DFT results

DD-r²SCANH predicts that Nb substituting for Si in CdI2-type SiS2 (P-3m1) (6.25% Nb) has a net spin magnetisation per cell of 1 Bohr magnetons and a largest single-site spin moment (m_max) of 0.592 Bohr magnetons.

mTASK predicts that the (110) surface of MgZrN2 (I41/amd) (14.1 Å film) has an electron affinity χ of 1.4 eV.

HSE06 hybrid DFT gives the cesium uranate (100) surface (I4/mmm, #139) (10.9 Å film) an electron affinity χ of 1.3 eV.

HSE12s predicts that the double perovskite lanthanum zinc titanate (010) surface (8.4 Å film) has a calculated minimum direct energy gap of 4.998 eV. In the lab, bulk La2ZnTiO6 (P21/c) shows a band gap of 3.9 eV (powder, diffuse reflectance).

DFT (PBEsol) gives S incorporated on the O sublattice (S_O) (site 3 of 4) in hexagonal YGaO3 (P6_3cm, #185) (1 in 18) a ΔE_sub of 3.6 eV.

r²SCAN+D3(BJ) predicts that a two-dimensional crystal of Ta7Se12 (C2/m, #12) (1 layer) has an avg. NN distance r_NN of 2.574 angstrom, a thickness excluding van der Waals radii of 9.810 angstrom and a cell length a of 5.959 angstrom.

HISS predicts that HfSn3O8 (Immm, #71) has a calculated maximum gap around the Fermi energy of 4.638 eV and a calculated electronic gap between occupied and empty levels of 4.638 eV.

OFR2 gives Mg4SiGeO8 (Pmc2_1, #26) (remark: doubtful: it includes the strain energy of another functional's geometry) a formation energy referenced to the Pnma phases of Mg2SiO4 and Mg2GeO4 of 3.066 meV atom⁻¹.

DD-RSH-CAM predicts that the neutral Li interstitial (Li_i) in potassium tantalate (C2/m, #12) (30-atom cell) (remark: doubtful: differences from other cells or methods may come from unequal k-meshes, smearings or other settings) has a largest single-site spin moment (m_max) of 0.392 Bohr magnetons.

rVV10 gives Li substituting for Al in Pt2CuAl (P4/mmm) (12.5% Li) an average DOS within approximately ±0.4 eV of the Fermi level of 0.267 states/eV per atom.

r²SCAN-L gives Hf incorporated on the Ti sublattice (Hf_Ti) (site 2 of 4) in Ti4ZnGa11 (P4mm, #99) (25% Hf) an average DOS within approximately ±0.4 eV of the Fermi level of 0.292 states/eV per atom.

mTASK predicts that As substituting for O (next to 2 V) in HfV2O7 (Pa-3) (1 in 28) has a net spin magnetisation per cell of 1 Bohr magnetons and a largest single-site spin moment (m_max) of 0.511 Bohr magnetons.

DFT-LDA gives Mg8In (I4/mmm, #139) an average DOS within approximately ±0.4 eV of the Fermi level of 0.401 states/eV per atom.

DFT (PBEsol) predicts that Ta2Nb5 (R-3m, #166) has an incompressibility of 189 GPa.

DFT-LDA gives the Cu8Sn (100) surface (I4/mmm, #139) (7.8 Å film) a calculated band-gap energy of 0.0 eV.

PET-MAD-S 1.6 (machine-learned potential) gives In4Sn5 (C2/m) (remark: doubtful: it relaxed to a cell whose proportions differ from the given one's by over 8%) a formation energy from the elements of 0.1 eV atom⁻¹.